DFT results

| crystal | symmetry | expt. | functional | magnetic moment [μ_B/atom] |
|---|---|---|---|---|
| GdNiO3 | Pnma | saturation moment per atom = 1.5 μB (powder, in a saturating field, 2 K, magnetization to 14 T) | r2SCAN meta-GGA | 1.6 |